Calculated properties

PBEsol predicts that cotunnite-type CaH2 (remark: doubtful: it includes the strain energy of another functional's geometry) has a formation energy per atom of -0.62 eV atom⁻¹. Experimentally, it has a formation enthalpy of -189 kJ/mol, or -0.653 eV/atom (298.15 K).

PBEsol gives orthorhombic NbW(010) (Cmmm) (film thickness 9.0 Å) a calculated band gap Eg of 0.00 eV.

HSE06@PBE predicts that the (010) surface of monoclinic Ga2S3 (Cc) (9.6 Å film) has a calculated band gap Eg of 2.98 eV. Experimentally, bulk Ga2S3 (monoclinic, Cc) has a band gap of 3.05 eV (single crystal, 300 K, thermoreflectance).

PBEsol predicts that W incorporated on the Zr sublattice (WZr) in tetragonal BaZrAg2Sb4 (P4mm) (sublattice concentration 1/4) (remark: doubtful: it includes the strain energy of another functional's geometry) has a substitution energy E_sub of 4.46 eV.

r²SCAN gives a neutral W vacancy (site 1 of 2) in Zr2W2C3 (R3m) (28-atom cell) a DOS within ~0.4 eV of EF of 0.325 states/eV per atom.

PBEsol gives rhombohedral AuAg3(11-20) (R-3m) (film thickness 8.6 Å) a surface energy of 1.20 J/m².

PBE+D3(BJ) gives a nanosheet of monoclinic ordered Sb2S1.5Te1.5 (Cm) (1 monolayer) (remark: doubtful) an electron affinity of 4.89 eV.

PBE predicts that tetragonal VCoCu (I4mm) has a ⟨vF⟩ of 1.227 10⁵ m/s and a largest atomic spin magnetic moment of 0.708 Bohr magnetons.

HSE06@PBE gives a neutral Se-site vacancy (VSe) (next to 3 Hg and 1 Mg) in trigonal ordered Mg0.5Hg0.5Se (P3m1) (calculated in a cell of 36 atoms) a calculated largest energy gap near the Fermi level of 1.870 eV and a calculated occupied-unoccupied gap of 1.870 eV.

AM05 predicts that rhombohedral CdSnO3 (R32) (remark: doubtful: the gap is so narrow that the bands may be inverted) has a harmonic mean of the directional hole effective masses of 1.686 m₀.

PBEsol predicts that Mo incorporated on the Bi sublattice (MoBi) (site 2 of 4) in trigonal Bi2Se (P-3m1) (Mo doping level: 12.5%) (remark: doubtful: the cells may be in different spin or electronic states, so their differences needn't come from the stated change) has a lattice constant a of 4.067 Å, a c lattice constant of 24.11 Å, an average bond length at the dopant site (6 nearest neighbors) of 2.657 Å and a volume change per atom of -4.282 %.

PBE predicts that rhombohedral ordered In0.5Ga0.5P0.5As0.5(11-20) (R3m) (film thickness 8.3 Å) has an electron affinity of 3.93 eV.

PBE+D3(BJ) predicts that a neutral Be-on-Si antisite in chalcopyrite BeSiN2 (I-42d) (32-atom cell) has a calculated largest energy gap near the Fermi level of 3.447 eV and a calculated occupied-unoccupied gap of 0.000 eV.

MACE-MPA-0 (machine-learned potential) gives monoclinic Co3PdGe4(100) (C2/m) (film thickness 11.6 Å) a surface energy of 1.80 J/m².

r2SCAN+rVV10 predicts that a neutral Te vacancy (site 4 of 7) in ScGeBi3Te7 (P3m1) (36-atom cell) has an average outward displacement of the defect's nearest neighbors of -0.242 Å and a displacement d_max of the most displaced host atom of 0.251 Å.

PBE gives Si substituting for P in NbPO5 (P4/nmm) (1 in 4) (remark: doubtful: it includes the strain energy of another functional's geometry) a substitution energy E_sub of 0.72 eV.